With HSE06, we obtain for a (110) slab of Zn₃Hf₅ (space group P4/mmm) (film 4.5 angstroms in thickness) a work function of 4.2 eV. Calculations on a (010) slab of Zr₅C₄N (space group Immm) (film 9.3 angstroms in thickness) with SG4 yield a work function of 3.4 eV. With PBEsol, we obtain for a Ti_{Ag} center in L1₂-ordered AgPt₃ (1/8 substitution) a substitution energy of -3.9 eV. Calculations on a Pb_{Ta} center in L12 Co₃Ta (1/8 substitution) with PBEsol yield a density of states within about 0.4 eV of the Fermi level of 1.194 states/eV per atom. With r2SCAN, we obtain for Zn₃Y₆Si₂Ge (space group C2/m) a bulk modulus of 73 GPa. Calculations on a (110) slab of AgMn₂Hf₃ (space group P4/mmm) (film 8.8 angstroms in thickness) with r2SCAN (remark: doubtful) yield a work function of 4.1 eV. Calculations on Ag₃AsS₄ (space group Pmn2₁) with PET-OMat-S (machine-learned potential) yield a volume of 23 Å³/atom. As measured, Ag3AsS4 (Pmn21) has a volume of 22.33 Å³/atom (diffraction). Calculations on a S_{I} center in CsH₂I (space group Pmmn) (1/8 substitution) with rSCAN (remark: doubtful: it includes the strain energy of another functional's geometry) yield a substitution energy of 2.6 eV. Calculations on Au₈Co (space group I4/mmm) with PBEsol (remark: not the ground state; doubtful) yield a density of states within about 0.2 eV of the Fermi level of 0.840 states/eV per atom, a spin polarisation near the Fermi level of -68.73 % and a largest spin moment on one atom of 1.798 μB. Calculations on a Sn_{Al} center (site 2 of 3) in Al₃In₂P₃As₂ (space group Imm2) (1/15 substitution) with HSE06 yield a calculated widest gap near the Fermi level of 1.796 eV and a calculated gap between filled and empty levels of 0.000 eV. Calculations on a neutral Te_{Se} center in AgYSeTe (space group Cmm2) (32-atom host supercell, chemical potentials taken from the elemental phases) with r2SCAN yield a formation energy of 0.7 eV. Calculations on RuY₈ (space group P6̄2m) with PBEsol yield a density of states within about 0.4 eV of the Fermi level of 1.236 states/eV per atom. With r²SCAN+SOC, we obtain for a (100) slab of PdBaP (space group I4₁md) (film 10.9 angstroms in thickness) a work function of 2.9 eV. Calculations on a (001) slab of Al₂Pt₈Rh (space group C2/m) (film 17.7 angstroms in thickness) with HSE06 yield a density of states within about 0.2 eV of the Fermi level of 0.557 states/eV per atom. With r²SCAN+rVV10, we obtain for a P_{O} center (5-fold site) in GdFeO3-type VYO₃ (1/24 substitution) (remark: doubtful: it includes the strain energy of another functional's geometry) a substitution energy of 6.9 eV. Calculations on a (010) slab of TlLi₂Cl₃ (space group Immm) (film 7.7 angstroms in thickness) with vdW-DF-C09 yield an electron affinity of 2.8 eV. Calculations on a (010) slab of SnSr₂O₂S₂ (space group C2/m) (film 7.6 angstroms in thickness) with HSE06 yield a calculated smallest direct gap of 3.123 eV. Calculations on a (101) slab of NiNb (space group P4/mmm) (film 13.2 angstroms in thickness) with HSE12s yield a calculated band gap of 0.0 eV. With r²SCAN-L, we obtain for Cd₂SPo (space group I4̄2d) (remark: doubtful: the gap is so narrow that the bands may be inverted) an electron effective mass of 0.04 m_e. Calculations on Cu substituting for Ta in 2H-TaSe2 (space group P63/mmc) (1 in 8) with rVV10 yield a substitution energy of 2.6 eV. Calculations on a F_{S} center in tolovkite (IrSbS) (space group P2₁3) (1/8 substitution) with DSH (remark: doubtful) yield a calculated widest gap near the Fermi level of 0.721 eV, a net spin moment of the cell of 0.250 μB and a largest spin moment on one atom of 0.070 μB. Calculations on Sb₆Se₆TeS₂ (space group Cm) with r²SCAN+D3(BJ) yield an electron effective mass of 0.16 m_e. With HSE06, we obtain for a neutral Ga_{Mg} center in GaPd₂Mg (space group P4/mmm) (32-atom supercell) a density of states within about 0.4 eV of the Fermi level of 0.335 states/eV per atom. With PET-OMAD-S (machine-learned potential), we obtain for a neutral S vacancy (site 2 of 6) in Pb5Sn3S8 (space group Pmm2) (32-atom cell, from the pure elements) a formation energy of 2.0 eV. Calculations on a Sb_{Te} center (site 3 of 3) in Hf₄S₄SeTe₃ (space group P1) (1/6 substitution) with rev-vdW-DF2 (remark: doubtful: it relaxed to a cell whose proportions differ from the given one's by over 8%) yield a density of states within about 0.4 eV of the Fermi level of 0.237 states/eV per atom. Calculations on a Hg_{Zn} center in InZnAuSc (space group F4̄3m) (1/8 substitution) with r2SCAN yield a substitution energy of 0.2 eV. Calculations on SnHgCu₂S₄ (space group Pmn2₁) with N12 (remark: doubtful: it includes the strain energy of another functional's geometry) yield a formation energy of -0.3 eV/atom. With r2SCAN, we obtain for an Al_{Ge} center (next to 2 Ge, 3 Si and 5 W) in MoW₄Ge₅Si₅ (space group P1) (1/10 substitution) a lattice constant a of 4.612 Å, a lattice constant b of 6.530 Å, a lattice constant c of 7.996 Å, a mean distance from the doped site to its 10 nearest neighbours of 2.664 Å and a change in volume per atom of -0.122 %. Calculations on AlSrSiH (space group P3m1) with r2SCAN yield a formation energy of -0.5 eV/atom. Calculations on FeMnSi₂ (space group Fm3̄m) with r²SCAN+rVV10 yield a density of states within about 0.4 eV of the Fermi level of 0.708 states/eV per atom. Calculations on a (100) film of YAl3O6 (about 10 Å thick (on the ordered crystal's own axes), with Lu for the outermost Al) with PBEsol yield a mean distance to the nearest neighbour of 1.882 Å, a height between the outermost atoms of 9.567 Å and a distance from a replaced site to the nearest atom of the rest of the film of 1.921 Å. With r2SCAN, we obtain for a Se_{P} center (site 2 of 2) in Sn₂Cd₂P₃Sb (space group C2) (1/12 substitution) a lattice constant a of 13.38 Å, a lattice constant b of 6.116 Å, a lattice constant c of 6.139 Å, a mean distance from the doped site to its 4 nearest neighbours of 2.752 Å and a change in volume per atom of 1.680 %.